First-principles data

We ran the Bethe-Salpeter equation for an X-ray absorption spectrum (on r2SCAN's bands) on TaCOF₇ (space group Cm) and found that its C K-edge XANES first-peak cross section (BSE) is 9.90 Mb. When the (112) surface of Fe₄RuSi₅ (space group P4/mmm) (NSP calculation) is calculated with r2SCAN meta-GGA, the E_surf is 2.02 J/m2. We ran r2SCAN meta-GGA on the (210) surface of NaCl-type SnSe and found that its E_surf is 0.14 J/m2. When calcite-type VBO₃ (space group R3̄c) (double counting: following, bands: r2scan, kelvin: 600, wavelength: 633) is calculated with r2SCAN+DMFT at 600 K with no U on the anions, paramagnetic, at long wavelengths, the long-wavelength index of refraction from dynamical mean-field theory is 2.10. When TlCaF3 (space group R3c) is calculated with HSE06 hybrid DFT, the calculated VBM–CBM gap is 5.65 eV. We ran r2SCAN meta-GGA on Cu₃SiAsSe₃ (space group Pmn2₁) and found that its shear elastic modulus is 24 GPa and its Young's modulus is 64 GPa. We ran perturbation theory (r2SCAN) on CuHg₂AlTe₄ (space group Pmn2₁) (temperature: 300, bands: hse06, carriers: electrons, doping: 19) and found that its electronic relative permittivity ε_el provided to AMSET is 10.9. We ran r2SCAN meta-GGA on Na₃MgP (space group P4/nmm) and found that its compression modulus is 15 GPa. We ran optB86b-vdW on AcMgSb₂ (space group Pbcm) and found that its magnetization M is 0.00 μB/atom. We ran optB86b-vdW on Tl2In (space group P63/mmc) and found that its formation enthalpy is 0.01 eV/atom. When YZr₂Co₂NiSb₃ (space group P3m1) (temperature: 300) is calculated with HSE06 hybrid DFT, the largest principal value of the lattice thermal conductivity tensor at 300 K (HSE06, phonon BTE) is 13.13 W/(m·K), the directionally averaged lattice thermal conductivity κ_L of the isotopically pure crystal at 300 K from the HSE06 phonon BTE is 12.95 W/(m·K), the τ_4ph⁻¹/τ_tot⁻¹ for heat-carrying phonons at T = 300 K (HSE06, Boltzmann equation) is 5.0 %, the HSE06 BTE mean free path Λ_50 at 50% thermal conductivity accumulation at 300 K is 37.1 nm, the lattice thermal conductivity along the a axis at 300 K from the Boltzmann transport equation with HSE06 is 13.13 W/(m·K) and the bb component of the lattice thermal conductivity tensor at 300 K (BTE with HSE06 force constants) is 13.13 W/(m·K). When NaPd₃TlPb₄ (space group P6/mmm) is calculated with r2SCAN meta-GGA, the magnetization M is 0.00 μB/atom. When RbCuTeS₃ (space group P2₁3) is calculated with r2SCAN+rVV10, the pressure coefficient of the mean refractive index is 114.37 10⁻³ per GPa, the maximum stress-optic coefficient is 106.8 per TPa, the maximum acousto-optical figure of merit n⁶p²/(ρv³) for longitudinal sound waves is 359.59 10⁻¹⁵ s³/kg and the Brillouin figure (n⁷p²/ρv)_max is 4260.9 10⁻⁹ m² s/kg. We ran r2SCAN meta-GGA on the (210) surface of MnCuAs (space group Pnma) and found that its IP is 4.42 eV. In experiments on MoPt2 (Immm), the volume is 15.06 Å³/atom (diffraction). When MoPt₂ (space group C2/m) (NSP calculation) is calculated with r2SCAN meta-GGA, the V/N is 15.1 Å^3/atom. When Nb₃MoN₄ (space group P6̄m2) is calculated with r2SCAN meta-GGA, the r2SCAN square-wire resistivity ρ (w = 8 nm, T = 300 K) is 30.0 μΩ·cm.